First-principles data

O<sub>14</sub>Sr<sub>5</sub>W<sub>3</sub> (space group Cc, monoclinic) | HSE06 hybrid DFT | cell volume per atom: 14.4 Å³/atom
Hf4RuCu (space group P4/mmm), (103) surface | r2SCAN meta-GGA | specific surface energy: 1.98 J m-2
Lu16Cu15NbO48 (space group P-1) | r2SCAN+U (remark: the magnetic order is undecided) | maximum magnetic moment on an individual atom: 0.62 μ_B | μ<sub>0M</sub>: 0.03 T | energy of the lowest non-ferromagnetic order relative to the ferromagnetic state: 0.0 meV per magnetic atom
BP<sub>15</sub>Pd<sub>48</sub> (space group Cm, monoclinic) | r2SCAN meta-GGA | cell volume per atom: 14.5 Å³/atom
B<sub>4</sub>Mo<sub>2</sub>Nb (space group Immm, orthorhombic) | r2SCAN meta-GGA | B<sub>0</sub>: 315 GPa
KS<sub>2</sub>Sb (space group C2/c, monoclinic) | r2SCAN+rVV10 | magnetic moment per atom: 0.00 μB/atom
InPSeZn (space group R3m, rhombohedral) | HSE06 hybrid DFT | computed energy band gap: 1.77 eV
NbMnIr (space group Imma), neutral Ir vacancy | r2SCAN meta-GGA | net moment change per monovacancy (ΔM<sub>vac</sub>): 0.00 μ_B
perovskite GdNiO<sub>3</sub>(121) (space group Pnma, orthorhombic) | RPBE | E<sub>ads</sub> of OH (RPBE): 0.42 eV
Heusler AlCu<sub>2</sub>Zr(221) (space group Fm-3m, cubic) | r2SCAN meta-GGA | specific surface energy: 1.92 J m-2
Bi<sub>4</sub>Pt<sub>3</sub>Se<sub>2</sub> (space group P31m, trigonal) | r2SCAN+rVV10 | shear modulus G: 22 GPa | modulus of elasticity in tension: 58 GPa
As4S5 (space group P21/m) | r2SCAN+D4 | cell volume per atom: 25.6 Å³/atom [experiment: volume = 25.17 Å³/atom (diffraction)]
LaOSbSe<sub>2</sub> (space group P2<sub>1</sub>/m, monoclinic) | optB86b-vdW | density: 5.92 g/cm³ | formation energy ΔE<sub>cp</sub> relative to the most competing phases: -13 meV per atom
Ge<sub>2</sub>Th<sub>3</sub> (space group P4/mbm, tetragonal) | r2SCAN meta-GGA | elongation of the crystal's equilibrium form: 1 | flatness of the equilibrium crystal habit: 1 | dominant facet family's share of the equilibrium crystal shape (ECS) area: 33 % | weighted surface energy of the Wulff shape: 1.32 J m-2 | E<sub>f</sub> of a 5 nm nanoparticle: -0.476 eV/atom | sphericity (Wulff construction): 0.96
K<sub>6</sub>PdSn<sub>2</sub> (space group R-3m, rhombohedral) | r2SCAN meta-GGA | density: 2.71 g/cm³ | formation energy ΔE<sub>cp</sub> relative to the most competing phases: 57 meV per atom | E<sub>coh</sub> per atom: 1.93 eV/atom | DOS at E<sub>F</sub>: 0.32 per eV per atom
Tl4GeI6 (space group P4/mnc), neutral I vacancy | r2SCAN+rVV10 | net moment change per monovacancy (ΔM<sub>vac</sub>): 1 μ_B
Al<sub>2</sub>Ca<sub>4</sub>O<sub>11</sub>Si<sub>2</sub> (space group C2, monoclinic) | r2SCAN+rVV10 | flatness of the equilibrium crystal habit: 1.29 | dominant facet family's share of the equilibrium crystal shape (ECS) area: 27 %
Rb3Au3Sb2 (space group R-3m) | G0W0@r2SCAN (with r2SCAN's spin-orbit coupling added) | computed spin-orbit-corrected G0W0 minimum direct gap: 1.97 eV | computed G0W0+SOC direct–fundamental gap difference: 0.20 eV
MgPdSm (space group P-62m, hexagonal) | r2SCAN meta-GGA | density: 6.96 g/cm³ | formation energy ΔE<sub>cp</sub> relative to the most competing phases: -17 meV per atom | DOS at E<sub>F</sub>: 0.76 per eV per atom
GeTi<sub>3</sub>(110) (space group I-4, tetragonal) | r2SCAN meta-GGA | specific surface energy: 1.81 J m-2
GdNiSi2 (space group Cmcm), (001) surface | r2SCAN meta-GGA | specific surface energy: 1.48 J m-2
Be<sub>2</sub>MgSe<sub>3</sub> (space group Cc, monoclinic) | HSE06 hybrid DFT | computed minimum direct band gap: 3.84 eV | density: 3.90 g/cm³ | formation energy ΔE<sub>cp</sub> relative to the most competing phases: 52 meV per atom
La<sub>5</sub>Pb<sub>4</sub>(100) (space group Pnma, orthorhombic) | r2SCAN meta-GGA | specific surface energy: 0.83 J m-2
tetragonal spinel Cr<sub>2</sub>CuO<sub>4</sub>(103) | r2SCAN+rVV10 (remark: may be polar) | specific surface energy: 1.66 J m-2
Cr<sub>2</sub>GeO<sub>6</sub>(100) (space group P4<sub>2</sub>/mnm, tetragonal) | r2SCAN meta-GGA | electron work function: 6.72 eV
In<sub>2</sub>N<sub>3</sub>Ti<sub>5</sub>(01-18) (space group R-3m, rhombohedral) | DFT (PBEsol) | electron work function: 3.48 eV
β-GaS (space group P63/mmc) | a fit to the RPA's screening (on r2SCAN's bands) | range-separation parameter: 1.24 Å⁻¹
Hg<sub>2</sub>Mo<sub>2</sub>O<sub>7</sub> (space group P2/c, monoclinic) | r2SCAN meta-GGA | hole polaron level depth (ε<sub>pol</sub> − E<sub>VBM</sub>): 0.62 eV | energy gain upon hole self-trapping: 0.19 eV | depth of the small hole polaron state localised on oxygen: 0.00 eV
AcO<sub>4</sub>V (space group I4<sub>1</sub>/amd, tetragonal) | r2SCAN+U | magnetic moment per atom: 0.00 μB/atom
CaNiO<sub>6</sub>Si<sub>2</sub> (space group C2/c, monoclinic) | r2SCAN+U | density: 3.81 g/cm³ | formation energy ΔE<sub>cp</sub> relative to the most competing phases: -15 meV per atom
Ca<sub>5</sub>Sn<sub>2</sub>(110) (space group Cccm, orthorhombic) | r2SCAN meta-GGA | specific surface energy: 0.69 J m-2
Te<sub>2</sub>Y<sub>3</sub> (space group Pnma, orthorhombic) | r2SCAN meta-GGA | shear modulus G: 38 GPa | modulus of elasticity in tension: 97 GPa